First-principles data

compound	space group	method	average volume per atom [Å^3/atom]	lab value
CoNiSi₂Sb₂	R3m	GGA-PBE	17.3	-
cubic perovskite PbHfO₃	-	MACE-MPA-0 (machine-learned potential)	14.4	PbHfO3 (Pbam): volume 14.10 Å³/atom (100 K, diffraction)